DFT results

With DFT (PBEsol), we obtain for LaPt₂GeGa (Pmm2, #25) a formation energy from the elements of -0.99 eV per atom.

With DFT-LDA, we obtain for RuPBr (P6̄m2, #187) an electronic density of states near the Fermi level (within about 0.2 eV) of 1.017 states/eV per atom, a DOS spin polarization near E_F of -16.62 % and a largest local magnetic moment (spin contribution) of 1.437 μB.

With HSEsol, we obtain for Zn₂BiBr (R3m, #160) a computed bandgap energy of 0.00 eV.

Calculations on Ag₃Sn (I4/mmm, #139) with AM05 (remark: doubtful: it includes the strain energy of another functional's geometry) yield a formation energy from the elements of -0.04 eV per atom. Measurements on Ag3Sn (Pmmn) find a formation enthalpy of -16.8 kJ/mol (298 K).

Calculations on carbon dioxide (C2, #5) with HSE06@PBE yield a computed bandgap energy of 10.02 eV.

With r2SCAN meta-GGA, we obtain for cubic perovskite KMnF3 (Pm-3m) a V/N of 14.6 Å3/atom. In experiments on KMnF3 (Pm-3m), the volume is 14.66 Å³/atom (190 K, diffraction).

With DFT-LDA, we obtain for a sheet of Ge₂P₂Te (-2.4% biaxial strain in its plane) (remark: without LO-TO splitting) a top zone-centre optical mode of 389 cm⁻¹.

Calculations on Zn₂GaAl₃O₈ (Cm, #8) (+1% uniaxial strain along [010]) with DFT (PBEsol) yield a longest center-to-vertex distance in the Zn coordination polyhedron of 1.957 Å and an average lateral strain of -0.356 %.

With GW (G0W0 from PBEsol), we obtain for sodium metaniobate (R3m, #160) (+2.4% biaxial strain in the (0001) plane, other dimensions held) a computed bandgap energy of 4.13 eV. As measured, unstrained NaNbO3 (Pbcm) has a band gap of 3.4 eV (approximate typical value).

Calculations on Ge3Si (R3m) (-2.4% biaxial strain in the (11-20) plane) with SevenNet-0 (machine-learned potential) (remark: without LO-TO splitting) yield a top zone-centre optical mode of 327 cm⁻¹.

Calculations on wurtzite zinc monoxide (+1% uniaxial strain along [0001]) with Tersoff (force field) yield a V/N of 11.8 Å3/atom. In experiments on unstrained ZnO (P63mc), the volume is 11.80 Å³/atom (diffraction).

Calculations on wurtzite magnesium selenide (P6₃mc, #186) with r2SCAN+D3(BJ) yield a V/N of 25.9 Å3/atom.

With HSE03, we obtain for ordered Ge₀.₈₇₅Si₀.₁₂₅ (Cmm2, #35) (+2% biaxial strain in the (001) plane) a computed bandgap energy of 0.34 eV.

Calculations on anatase-type zirconium(IV) oxide (-3% biaxial strain in the (110) plane) with DFT (PBE) (remark: doubtful) yield a hole effective mass m_h* harmonically averaged over directions of 1.690 m_e.

With DFT (PBE), we obtain for ordered PbS₀.₇₅Se₀.₂₅ (Cmmm, #65) (+1.5% biaxial strain in the (001) plane) a longest center-to-vertex distance in the Se coordination polyhedron of 3.107 Å and an ε_⊥ (normal to the (001) plane) of -1.083 %.

Calculations on zinc-blende beryllium monosulfide (F4̄3m, #216) with GW (G0W0 from PBE) yield a computed bandgap energy of 4.49 eV. Experimentally, it has a band gap of 5.5 eV.

Calculations on AlB2-type molybdenum diboride (-1% biaxial strain in the (0001) plane) with PET-OMAD-S (machine-learned potential) yield a strain-induced change in total energy of 2.439 meV/atom and a ⟨σ_∥⟩ (tension positive) of -4.364 GPa.

Calculations on GaBAs₂ (R3m, #160) with DFT (PBE) yield a V/N of 18.7 Å3/atom.

With DFT-LDA, we obtain for AlTaNbMo₃ (Cmm2, #35) an electronic density of states near the Fermi level (within about 0.2 eV) of 0.496 states/eV per atom.

Calculations on NbPt3 (Pm-3m) with DFT (PBEsol) yield an electronic density of states near the Fermi level (within about 0.2 eV) of 1.341 states/eV per atom, a mean Fermi velocity ⟨v_F⟩ of 2.550 10⁵ m/s, a Voigt–Reuss–Hill shear modulus of 89.98 GPa, an E_Hill of 243.9 GPa, an elastic tensor component C11 of 385.8 GPa and an elastic tensor component C12 of 228.7 GPa.

Calculations on InAlPAs (Pmm2, #25) with rSCAN yield an average electron effective mass of 0.31 m_e.

With HSE06@PBE, we obtain for elemental sulfur (P3₁21, #152) (+0.8% biaxial strain in the (11-20) plane) a computed smallest valence-to-conduction band gap at the same k-point of 3.017 eV.

Calculations on WMo₂N₃ (C2/m, #12) (+5.4% shear strain between [100] and [010]) with DFT (PBEsol) yield an electronic density of states near the Fermi level (within about 0.4 eV) of 0.459 states/eV per atom, a strain-induced change in total energy of 24.75 meV/atom and a shear stress of 14.94 GPa.

With DFT (PBE), we obtain for ordered Sn₀.₇₅Ge₀.₂₅O₂ (C2/m, #12) (+2% biaxial strain in the (001) plane) an average electron effective mass of 0.15 m_e.

Calculations on Sc₃InAl₂N₆ (Cm, #8) (-0.75% biaxial strain in the (001) plane) with DFT (PBEsol) (remark: without LO-TO splitting) yield a top zone-centre optical mode of 711 cm⁻¹.

Calculations on ScMn₆Sn₃Si₃ (P6̄m2, #187) with PET-OMat-S (machine-learned potential) yield a V/N of 15.2 Å3/atom.

Calculations on ZrGeSiO6 (P2) with CHGNet 0.3.0 (machine-learned potential) yield a frequency of the lowest Γ-point optical mode (negative values denote imaginary frequencies) of -57.04 cm⁻¹.

Calculations on EuSrAsI (R3m, #160) (+4.5% shear strain between [1-100] and [0001]) with PET-OMat-S (machine-learned potential) yield a strain-induced change in total energy of 3.985 meV/atom and a shear stress of 0.818 GPa.

Calculations on SiGe₃N₄O₂ (P1, #1) (-0.8% uniaxial strain along [010]) with DFT (PBE) yield an average electron effective mass of 0.37 m_e.

Calculations on hexagonal boron nitride (+0.75% uniaxial strain along [0001]) with rev-vdW-DF2 yield an average lateral strain of 0.002 %.

With r2SCAN meta-GGA, we obtain for a sheet of ordered In₀.₅Ga₀.₅Se (remark: without LO-TO splitting) a top zone-centre optical mode of 269 cm⁻¹.

With DFT (PBEsol), we obtain for CdZnMn₄O₈ (F222, #22) (+3% biaxial strain in the (001) plane, other dimensions held) an avg. NN distance r_NN of 1.950 Å, a minimum first-shell coordination distance d_min of O of 1.923 Å and a longest center-to-vertex distance in the O coordination polyhedron of 2.231 Å.